Within r2SCAN-L, the Al2MoO6 (001) surface in No. 136 (film 4.3 angstroms in thickness) (remark: doubtful: it includes the strain energy of another functional's geometry) is found to have a surface energy of 1.9 J m-2. Within r²SCAN, a sheet of WTe2 in Pmn21 (1 layer) is found to have a work function Φ of 4.6 eV. When WTe2 (Pmn21) is measured, the work function is 4.9 eV ((001) face, laser ARPES). Within MS-B86bl, ZrAgAl in No. 187 (remark: doubtful: it includes the strain energy of another functional's geometry) is found to have a formation enthalpy of -0.4 eV/atom. The Ga_Ge defect (site 2 of 3) in Y2Pt3NiGe4 in No. 21 (1 out of 12) was studied in r²SCAN, where its DOS within ~0.4 eV of E_F equals 0.502 states/eV per atom. Within r²SCAN, the SiSn (001) surface in No. 199 (H-terminated 10.7 Å slab) is found to have a work function Φ of 4.3 eV. A 2D slab of MgBrAt in No. 12 (2-layer-thick film) was studied in r2SCAN+D3(BJ), where its ionisation energy equals 6.0 eV. Within HISS, Ga substituting for B in W2B in I4/mcm (1 in 8) is found to have a DOS within ~0.4 eV of E_F of 0.379 states/eV per atom. The As_S defect in a sheet of niobium disulfide (1 out of 24) was studied in GAM (remark: doubtful: it includes the strain energy of another functional's geometry), where its ΔE_sub equals 0.4 eV. The (100) surface of Cu2AlTeSe2 in Cmc21 (17.7 Å film) was studied in vdW-DF2 (remark: doubtful: it includes the strain energy of another functional's geometry), where its surface energy equals 0.4 J m-2. Within r²SCAN, the Mo_Ta defect in TaTi3Si2Ge2 in No. 25 (1 out of 4) is found to have a DOS within ~0.4 eV of E_F of 0.523 states/eV per atom. Within r2SCAN-L, the neutral He_i defect in Hf2FeSi2 in No. 12 (30-atom cell, chemical potentials of the pure elements) (remark: doubtful: it includes the strain energy of another functional's geometry) is found to have an E_form of 2.9 eV. MgCd3O4 in No. 65 was studied in TM, where its calculated gap between the highest occupied and lowest unoccupied levels equals 0.000 eV. Within HISS, the Ta3Ag2 (110) surface in No. 139 (film 9.5 angstroms in thickness) is found to have a work function Φ of 4.7 eV. Within r²SCAN, YAg2In in Fm-3m is found to have a V/N of 21 A^3/atom. When it is measured, the volume is 20.66 Å³/atom (diffraction). Within HSE06, a (100) film of PtTe5 (about 10 Å thick) is found to have a calculated band gap E_g of 0.0 eV. A neutral vanadium-on-Cr antisite defect in V2MoCr in No. 225 (32-atom simulation cell) was studied in PBEsol, where its DOS within ~0.4 eV of E_F equals 1.007 states/eV per atom.